DFT results

| Compound | Symmetry | Theory | Mean atomic volume [Å³ per atom] | experiment |
|---|---|---|---|---|
| KNiCl3 | I4/mcm | r²SCAN+U+rVV10 | 21.9 | KNiCl3 (P63cm): volume = 23.80 Å³/atom (diffraction) |